First-principles data

At the MACE-MPA-0+D3(BJ) (machine-learned potential) level, SiH3Br (Cmc21) (at 3 GPa) shows a lowest zone-center optical phonon frequency (negative if imaginary) of 78.65 cm-1. According to rVV10, Si3 Te4 (No. 166) has a lowest zone-center optical phonon frequency (negative if imaginary) of 23.62 cm-1. At the PBEsol level, F6 Pd1 Pt1 (No. 148) (uniaxially strained by +1% along [0001]) shows a mean atomic volume of 13.4 A^3/atom. When unstrained F6 Pd1 Pt1 (R-3) is measured, the volume is 13.11 Å³/atom (diffraction). At the LDA (VWN) level, MoPd4 (I4/m) shows a calculated band gap of 0.00 eV.